Formula; Symmetry; System; Functional; Remark; Result; observed
rhombohedral Sb; R-3m; -2.25% uniaxial strain along [1-100]; WC; doubtful; density of states within about 0.2 eV of the Fermi level 0.090 states/eV per atom; -
CdMgCl4; -; sheet, +3.2% biaxial strain in its plane; DFT-PBE; -; electron affinity 4.0 eV; -
MnCo4Ni3; P-4m2; +3% equibiaxial strain in (100); MEAM (force field); -; "energy relative to the unstrained cell 14.19 meV/atom; mean in-plane stress, positive in tension 6.489 GPa"; -
ScNbO4; P-4m2; -; hybrid DFT (HSE06); -; theoretical band gap 3.3 eV; ScNbO4 (monoclinic wolframite-type, P2/c): band gap = 4.8 eV (powder, UV-vis diffuse reflectance)
Ti2PdNiSi4; Pm; +1.2% strain applied along the [001] axis; DFT-PBEsol; -; "density of states within about 0.2 eV of the Fermi level 0.472 states/eV per atom; energy relative to the unstrained cell 0.645 meV/atom; uniaxial stress, positive in tension 1.167 GPa"; -
V7FeO12; Cm; -; PBE+U; -; "lattice constant a 10.45 Å; lattice constant b 7.608 Å; lattice constant c 7.499 Å; β of the conventional cell 133.5 °"; -
EuNi4Si2; Pnma; -; PBE+U; -; largest spin moment on one atom 6.660 μB; -
ZrSe2; -; isolated sheet; hybrid DFT (HSE06); -; ionization energy 6.0 eV; -
Na2Ni2O3; P21/c; -; PBE+U; -; volume 13 Å³ per atom; -
AlCl3; C2/m; -1% biaxial strain in the (001) plane; PBEsol+D3; -; "energy relative to the unstrained cell 2.010 meV/atom; mean in-plane stress, positive in tension -1.064 GPa"; -
TiSnS4; -; isolated sheet; MACE-MPA-0 (machine-learned potential); -; formation energy -0.8 eV per atom; -
Na4CuPdF8; P-1; +0.8% biaxial strain in the (100) plane; DFT (r2SCAN); -; "lattice constant a 3.263 Å; lattice constant b 5.794 Å; lattice constant c 9.368 Å; density 3.893 g/cm³; mean distance to the nearest neighbour 2.033 Å; shortest distance from Na to its first shell of neighbours 2.240 Å"; -